- Co₃Ni₂ [R-3m, rhombohedral]: HSE calculated band gap 0.00 eV
- ordered RbAlSe₁.₅S₀.₅ [Pm, monoclinic]: HSE calculated band gap 3.78 eV
- Ge4S2SeTe [R3m], R3m order with 40% unlike pairs: r²SCAN calculated band gap 0.54 eV
- Fe2Co4AlGa [P4/nmm]: PBEsol+DMFT calculated band gap 0.00 eV
- ScBiO4 [Cmmm]: WC calculated band gap 0.36 eV
- Ni5S [C2/m]: HISS calculated band gap 0.00 eV
- Hf₂TaCoSi₄ [Pmm2, orthorhombic]: r²SCAN-L calculated band gap 0.00 eV
- BaGaBO₄ [Pnma, orthorhombic], cell parameters taken from PbGaBO₄: HSE calculated band gap 5.16 eV
- Mg₂Pt₄B [Cmmm, orthorhombic]: LDA calculated band gap 0.00 eV
- RaSr₂PdO₅ [Immm, orthorhombic], +1.6% [010] uniaxial strain: HSE (remark: doubtful) calculated band gap 1.11 eV
- KSrP [P4/nmm, tetragonal]: LAK calculated band gap 1.71 eV
- SrAuO2 [C2/m], -0.5% uniaxial strain along [010]: r²SCAN0 calculated band gap 3.94 eV
- C18H10Cl2 [P-1], at 4 GPa: HSE06+D3(BJ) calculated band gap 1.43 eV
- FeCoRuGe [P3m1, trigonal], P3m1 ordering, 67% unlike pairs: r²SCAN calculated band gap 0.00 eV
- BaZnCd₆ [P4/mmm, tetragonal], (110) biaxial strain, ε = -1%: r²SCAN calculated band gap 0.00 eV
- ScB₆As₇ [R3, rhombohedral]: evGW@r²SCAN calculated band gap 1.94 eV
- Cs₂NaSbO₄ [I-4, tetragonal], at 1 GPa: HSE calculated band gap 4.58 eV
- Mn₂AlB₂ MAB phase, -1% [001] uniaxial strain: HSE calculated band gap 0.00 eV [experimental value: unstrained Mn2AlB2 (Cmmm): band gap 0 eV (metallic, no gap)]
- Ti₂RuNi₂Si₅ [I4mm, tetragonal], I4mm ordering, 69% unlike pairs: HSE calculated band gap 0.00 eV
- EuMg₂Ag₄ [I4/mmm, tetragonal]: GGA-PBEsol calculated band gap 0.00 eV
- TiRu₂Pt [P4/mmm, tetragonal]: PBEsol+SOC calculated band gap 0.00 eV
- CuGaOSe [P3m1, trigonal], at 10 GPa: HSE03 calculated band gap 0.70 eV
- PdF2-type NiF2 [Pa-3]: evGW0@r²SCAN calculated band gap 6.93 eV [experimental value: NiF2 (P42/mnm): band gap 9.0 eV]
- ScBiS₃ [R3c, rhombohedral]: B3LYP calculated band gap 2.84 eV